compound & symmetry & case & method & remark & result & lab value \\
\hline
In2GaAlSbP3 & P1 & - & r²SCAN & doubtful & static dielectric constant 13 & - \\
In1 O2 S1 Y1 & P4mm & - & r²SCAN & - & formation energy -2.5 eV/atom & - \\
Ni5Au & P4/mmm & - & PBEsol & - & lowest optical phonon at the zone centre (negative if imaginary) 78.46 cm⁻¹ & - \\
O4 Sb1 V1 & C2 & - & r²SCAN & doubtful: two programs disagree under PBEsol & static dielectric constant 21 & - \\
As1 Ga3 In1 N1 P2 & Pmm2 & - & HSE06 & - & calculated smallest direct gap 0.682 eV & - \\
Al1 Ga5 In1 P7 & R3m & in the InGa$_5$AlAs$_7$ lattice & PBEsol & - & lowest optical phonon at the zone centre (negative if imaginary) 39.87 cm⁻¹ & - \\
Al4 As1 Sb3 & P3m1 & [0001] axis strained uniaxially by +3% & r²SCAN & - & lowest optical phonon at the zone centre (negative if imaginary) 45.94 cm⁻¹; mean lattice thermal conductivity at 300 K 34.70 W/(m K); lattice thermal conductivity across the c axis at 300 K 38.17 W/(m K); lattice thermal conductivity along the c axis at 300 K 27.75 W/(m K); mean lattice thermal conductivity at 300 K with a single isotope of each element 35.87 W/(m K) & - \\
Se2 Te2 V1 W1 & P3m1 & - & r2SCAN+rVV10 & - & density of states within about 0.2 eV of the Fermi level 0.147 states/eV per atom; spin polarisation near the Fermi level 23.64 %; largest spin moment on one atom 1.121 μB & - \\
P3 S2 Te1 Y6 & C2/m & +2.25% shear, axes [100] and [010] & r2SCAN+SOC & - & density of states within about 0.4 eV of the Fermi level 0.328 states/eV per atom & - \\
Ge1 P3 Pb2 W6 & Cmm2 & - & r²SCAN & - & mean distance from Pb to its 14 nearest neighbours 3.108 Å & - \\
Pd2 Pt1 Sn1 & P4/mmm & biaxially strained by -4.5% in the (001) plane, cell otherwise fixed & MS-B86bl & doubtful: the average over energy may be far from the value at the Fermi level itself, and can even change the other way & density of states within about 0.2 eV of the Fermi level 0.280 states/eV per atom & - \\
HfRuCoAl & F-43m & - & PET-OMat-S (machine-learned potential) & - & shear modulus (Hill average) 93.93 GPa; Young's modulus (Hill average) 241.1 GPa; elastic constant C11 318.8 GPa; elastic constant C12 118.8 GPa; elastic constant C44 90.07 GPa; Poisson's ratio (Hill average) 0.283 & - \\
SnGe3C2 & Cm & at 2 GPa & r²SCAN & without LO-TO splitting & highest zone-center phonon frequency 979 cm-1 & - \\
Lu2 Ni3 Ru1 & R$\bar{3}$m & - & PBEsol+SOC & - & calculated band gap 0.0 eV & - \\
Ag1 Pd1 Y2 & P4/mmm & (110)-plane biaxial strain: -2% & PBEsol & - & lowest optical phonon at the zone centre (negative if imaginary) 79.66 cm⁻¹ & - \\
As1 Rh1 Ti1 & F$\bar{4}$3m & - & PET-OMAD-S+D3(BJ) (machine-learned potential) & - & volume 16 Å³/atom & As1 Rh1 Ti1 (Pnma): volume = 14.88 Å³/atom (diffraction) \\
Sn1 Zn1 & C2/m & - & HSE06 & - & calculated band gap 0.0 eV & - \\
Al2 Ga1 In1 P2 Sb2 & P2 & - & MACE-MPA-0 (machine-learned potential) & - & formation energy -0.3 eV/atom & - \\
Ni1 Rh1 Y2 & P4/mmm & - & MS-PBEl & - & formation energy -0.6 eV/atom & - \\
Al4 As4 Ga2 N1 P1 & Cm & - & mBJ & - & calculated smallest direct gap 1.096 eV & - \\
CrTiCN & R3m & at 7.5 GPa & PBEsol & - & lowest optical phonon at the zone centre (negative if imaginary) 195.3 cm⁻¹ & - \\
C1 Cl1 F3 & Cmc2$_1$ & - & r2SCAN+D3(BJ)-ATM & - & volume 16 Å³/atom & - \\
Ir3 Mn1 & P2/m & - & PBEsol & - & formation energy -0.1 eV/atom & - \\
Cu2 S4 V1 & P$\bar{4}$2m & (001)-plane biaxial strain: +0.8% & LDA & - & volume 19 Å³/atom & - \\